Calculated properties

## Li2ScTaS4 (P2/m)
PET-OMAD-S (machine-learned potential) results
average volume per atom: 16.3 Å³ per atom

## zinc sulphide (ZnS) (P63mc), -0.8% biaxial strain in the (0001) plane
DFT-PBEsol results
lattice parameter along the a axis: 3.756 Å
unit cell dimension c: 43.53 Å
ρ: 4.260 g/cc
mean nearest-neighbour distance: 2.309 Å
minimum distance from S to its nearest neighbors: 2.309 Å
first-shell S bond distance (max.): 2.319 Å
measured: unstrained ZnS (phase not stated): density = 4.079 g/cm³ (300 K)

## RbW2O6 (Fm-3m), +3% biaxial strain in the (001) plane
SevenNet-l3i5 (machine-learned potential) results
total energy per atom referenced to zero strain: 32.71 meV/atom
average in-plane normal stress (+ tensile, − compressive): 11.62 GPa

## Ag3CuCl2Br2 (R-3m), at 3 GPa
DFT (LDA) results
average volume per atom: 18.5 Å³ per atom

## HfNbTi2O8 (Pmmm), -1% biaxial strain in the (001) plane
SevenNet-0 (machine-learned potential) results
average volume per atom: 11.4 Å³ per atom

## Ti2AlN (P63/mmc), -0.5% biaxial strain in the (10-10) plane
DFT-PBE results
DOS near EF (about ±0.2 eV): 0.463 states/eV per atom

## RbNbF3 (Pm-3m)
DFT-PBEsol results
DOS near EF (about ±0.2 eV): 1.220 states/eV per atom

## BaRu2As2 (I4/mmm), at 20 GPa
DFT-PBE results
DOS near EF (about ±0.2 eV): 0.369 states/eV per atom

## LiF (F-43m), at 6 GPa
LAK results
average volume per atom: 9.1 Å³ per atom
measured: LiF (Fm-3m) at ambient pressure: volume = 8.17 Å³/atom (diffraction)

## In3GaAl2As6 (P3m1)
GFN1-xTB (tight binding) results
average volume per atom: 24.7 Å³ per atom

## Ti6TaVC4 (Cm)
SevenNet-0 (machine-learned potential) results
remark: without LO-TO splitting
highest-frequency Γ mode without LO–TO splitting: 643 cm^-1

## Cd5Zn5S2Te8 (Cm), +1% biaxial strain in the (100) plane
DFT (LDA) results
calculated direct band gap: 0.241 eV

## In2Ga2PBi3 (Pmm2), on the lattice of In2Al2PBi3
DFT-PBEsol results
mean nearest-neighbour distance: 2.619 Å
average Ga-site bond length (first coordination sphere): 2.401 Å

## BiSbTe3, sheet
PBE+D3 results
formation energy: -0.11 eV per atom

## Ba3V2O7 (I4/mmm)
hybrid DFT (HSE06) results
largest atomic spin magnetic moment: 0.811 Bohr magnetons

## RbSr2AsBr2 (P-6m2)
DFT-PBEsol results
θD from elastic constants: 188.1 K

## TiBiSc2O6 (R32)
DFT-PBE results
remark: doubtful
DOS near EF (about ±0.2 eV): 0.272 states/eV per atom
spin polarization P close to the Fermi level: 28.51 %

## cubic spinel copper chromite
rSCAN results
remark: doubtful
DOS near EF (about ±0.4 eV): 0.457 states/eV per atom
spin polarization P close to the Fermi level: 99.78 %

## delta-tungsten mononitride
DFT-PBEsol results
lattice parameter along the a axis: 2.843 Å
unit cell dimension c: 2.878 Å
ρ: 16.30 g/cc
mean nearest-neighbour distance: 2.183 Å
measured: a = 2.893, c = 2.826 Å (delta, hexagonal), density = 15940 kg/m³ (hexagonal)

## Ta2VN3 (Pmn21)
PET-OMat-S (machine-learned potential) results
formation energy: -1.19 eV per atom

## B3N2As (P-6m2)
LAK results
remark: doubtful: the gap is so narrow that the bands may be crossed or inverted
calculated direct band gap: 0.077 eV

## W2SSe3 (P3m1), -0.75% uniaxial strain along [1-100]
GFN1-xTB (tight binding) results
average volume per atom: 18.2 Å³ per atom

## HfMoSe4, sheet
DFT-PBE results
DOS near EF (about ±0.2 eV): 0.530 states/eV per atom

## GaSb3Se4Te2 (R3m)
PBE+D3(BJ) results
average volume per atom: 26.5 Å³ per atom

## Ni3PdSi4 (Pm), +1.2% uniaxial strain along [010]
GFN1-xTB (tight binding) results
remark: doubtful: it relaxed to a cell whose proportions differ from the given one's by over 8%
total energy per atom referenced to zero strain: 0.362 meV/atom
stress along the uniaxial loading direction (positive for tension): 0.681 GPa

## trigonal Se (P3221)
PET-OMat-S+D3(BJ) (machine-learned potential) results
average volume per atom: 25.3 Å³ per atom
measured: volume = 27.26 Å³/atom (diffraction)

## BaYCu2O5 (P4/mmm), -1.5% biaxial strain in the (001) plane
DFT-PBE results
DOS near EF (about ±0.2 eV): 0.502 states/eV per atom
average in-plane normal stress (+ tensile, − compressive): -4.910 GPa

## InGa2PAs2 (P3m1), -3.6% uniaxial strain along [1-100]
DFT-PBE results
lattice parameter along the a axis: 4.010 Å
unit cell dimension c: 10.18 Å
ρ: 4.979 g/cc
mean nearest-neighbour distance: 2.455 Å
minimum distance from P to its nearest neighbors: 2.390 Å
first-shell P bond distance (max.): 2.471 Å

## Cs2MnF6 (Fm-3m)
DFT-PBEsol results
formation energy: -2.74 eV per atom

## double perovskite BYNO
HSE06@PBE results
calculated band-gap energy: 4.91 eV
measured: band gap = 3.8 eV (powder, diffuse reflectance)

## Zn4Hg2SeSTe4 (C2)
PET-OMat-S (machine-learned potential) results
lowest ω_opt(Γ) (< 0 if imaginary): 22.92 cm^-1

## tungsten phosphide (WP) (P-6m2), -3% biaxial strain in the (0001) plane
DFT-PBE results
DOS near EF (about ±0.2 eV): 0.341 states/eV per atom
average band velocity magnitude at EF: 7.557 10⁵ m/s
total energy per atom referenced to zero strain: 34.35 meV/atom
average in-plane normal stress (+ tensile, − compressive): -13.03 GPa